Q: What does r2SCAN meta-GGA give for a (100)-oriented film of HgTlCl (film thickness ~9 Å, plane indexed on the ordered lattice, I replacing the outermost Cl atoms)?
A: The calculated lowest direct band-gap energy E$_{dir}$ is 2.088 eV.

Task: estimate the r2SCAN meta-GGA result for a neutral strontium vacancy defect (VSr) (site 2 of 2) in monoclinic NaSr$_2$LaS$_4$ in P2/m (supercell of 32 atoms).
Answer: net magnetic moment of the simulation cell (spin only) 2 Bohr magnetons and max. atomic spin moment m$_s$ 0.389 Bohr magnetons

Q: What does HSE06 hybrid DFT give for trigonal Fe$_5$Sn in P$\bar{3}$m1?
A: The density of electronic states g(E) within roughly 0.2 eV on either side of the Fermi level is 0.191 states/eV per atom, the spin polarisation in the vicinity of the Fermi level is 23.39 % and the max. atomic spin moment m$_s$ is 3.084 Bohr magnetons.

Q: What does r2SCAN meta-GGA give for orthorhombic Au$_2$CuZrTe$_4$ in Fmm2 (remark: doubtful: the k-mesh, or the interpolation on it, may be too coarse)?
A: The lattice parameter along the a axis is 8.831 Å and the lattice constant b is 8.875 Å.

Q: What does DD-RSH-CAM+SOC give for aluminum substituting for gallium (AlGa) (site 4 of 4) in orthorhombic ordered GaP$_{0.5}$As$_{0.5}$ in Pmc2$_1$ (doped with 6.25% aluminum)?
A: The calculated largest gap near E$_F$ is 1.916 eV and the calculated energy of the lowest unoccupied state relative to the highest occupied state is 1.916 eV.
Experimentally, undoped GaP0.5As0.5 (alloy, F-43m) has a band gap of 2.0 eV (300 K).

Q: What does DFT (PBEsol) give for tetragonal HfCo$_2$Ga$_5$ in I4/mmm?
A: The softest optical mode frequency at q = 0 (negative if unstable) is 94.24 cm-1.

Q: What does r2SCAN meta-GGA give for MnCo2Ge in I4/mmm?
A: The volume is 11.5 A^3/atom.

Q: What does r2SCAN meta-GGA give for I substituting for Te (site 3 of 4) in Mg3Zn5Se4Te4 in Pm (1 in 8)?
A: The lattice parameter along the a axis is 10.15 Å, the lattice constant b is 4.310 Å, the lattice parameter c is 10.12 Å, the mean dopant-site bond length (CN = 4) is 2.954 Å and the relative change in mean atomic volume is 1.781 %.

Q: What does r²SCAN-L give for neutral antisite selenium on the tungsten sublattice (SeW) (site 1 of 2) in trigonal ordered TaWS$_{1.5}$Se$_{2.5}$ in P3m1 (supercell of 48 atoms)?
A: The density of electronic states g(E) within roughly 0.4 eV on either side of the Fermi level is 0.411 states/eV per atom.

Q: What does DD-RSH-CAM give for nitrogen substituting for oxygen (NO) (site 4 of 5) in rhombohedral ordered Mg$_{0.2}$Zn$_{0.8}$O in R3m (doped with 6.67% nitrogen)?
A: The calculated energy of the lowest unoccupied state relative to the highest occupied state is 2.859 eV.

Q: What does DFT (PBEsol) give for monoclinic LaBi$_3$In$_4$O$_{12}$ in Pm (remark: doubtful)?
A: The m$_h$* (harmonic average over directions) is 3.035 m₀.

Task: estimate the HISS+SOC result for the rhombohedral ordered CdS$_{0.75}$Te$_{0.25}$(11$\bar{2}$0) surface in R3m (thickness t = 10.6 Å).
Answer: calculated band gap 2.11 eV

Task: estimate the MACE-MPA-0 (machine-learned potential) result for orthorhombic Sc$_6$ZnCd$_4$Si in Amm2.
Answer: bulk modulus 64 GPa

Q: What does DFT (PBEsol) give for the tetragonal MoFe$_4$(101) surface in I4/m (thickness t = 7.9 Å)?
A: The surface energy γ is 3.12 J m⁻².

Task: estimate the r2SCAN meta-GGA result for tetragonal Rb$_2$MnF$_5$ in P4/mmm.
Answer: max. atomic spin moment m$_s$ 3.409 Bohr magnetons
As measured, it has an ordered moment of 3.3 μB (for Mn, give or take 0.1, by neutron diffraction, on a powder).

Task: estimate the r2SCAN meta-GGA result for the rhombohedral BaPtGa$_2$(11$\bar{2}$0) surface in R$\bar{3}$m (thickness t = 6.4 Å).
Answer: mean nearest-neighbour distance 2.727 Å, film thickness t from the outermost nuclear positions 4.928 Å and shortest interatomic distance 2.509 Å

Q: What does PET-OMat-S (machine-learned potential) give for monoclinic Ti$_3$MoC$_4$ in C2/m?
A: The softest optical mode frequency at q = 0 (negative if unstable) is 163.5 cm-1.

Task: estimate the DFT (PBEsol) result for a neutral tellurium vacancy defect (VTe) in rhombohedral SrNi$_2$TeO$_6$ in R3 (40-atom cell, chemical potentials of the pure elements) (remark: doubtful: a label or description may not fit the structure that was computed).
Answer: defect formation enthalpy ΔH$_f$ 2.46 eV

Task: estimate the r2SCAN meta-GGA result for lead substituting for germanium (PbGe) in tetragonal SrMgIrGe$_2$ in I$\bar{4}$m2 (1 of 10 replaced).
Answer: lattice parameter along the a axis 4.274 Å, lattice parameter c 11.38 Å, mean dopant-site bond length (CN = 5) 2.809 Å and relative change in mean atomic volume 2.920 %

Q: What does SevenNet-l3i5 (machine-learned potential) give for Se_i^0 in Re2SeTe3 in #2 (36-atom supercell, referenced to the pure elements) (remark: doubtful: it includes the strain energy of another functional's geometry)?
A: The defect formation enthalpy ΔH$_f$ is 1.42 eV.

Q: What does r2SCAN meta-GGA give for a neutral Li interstitial in Cs2Rb2OBr2 in I4/mmm (35-atom cell)?
A: The max. displacement of host atoms is 0.805 Å.

Task: estimate the DFT (PBEsol) result for iron substituting for bismuth (FeBi) in tetragonal La$_2$BiO$_2$ in I4/mmm (doped with 11.1% iron) (remark: doubtful: the cells may differ in a second way, such as a distortion that only some of them made, so their differences needn't come from the stated change).
Answer: density of electronic states g(E) within roughly 0.4 eV on either side of the Fermi level 0.189 states/eV per atom, spin polarisation in the vicinity of the Fermi level -28.70 %, net magnetic moment of the simulation cell (spin only) 2.076 Bohr magnetons and max. atomic spin moment m$_s$ 1.962 Bohr magnetons

Task: estimate the PBEsol+SOC result for phosphorus substituting for oxygen (PO) (4-fold site) in M-fergusonite LuNbO$_4$ (doped with 12.5% phosphorus).
Answer: net magnetic moment of the simulation cell (spin only) 0.999 Bohr magnetons, max. atomic spin moment m$_s$ 0.281 Bohr magnetons and max. abs. orbital moment on a single atom 0.002 Bohr magnetons

Q: What does MVS give for the monoclinic Mg$_2$ZnTe$_3$(010) surface in Cc (thickness t = 6.7 Å)?
A: The ionization potential (IP) is 6.23 eV.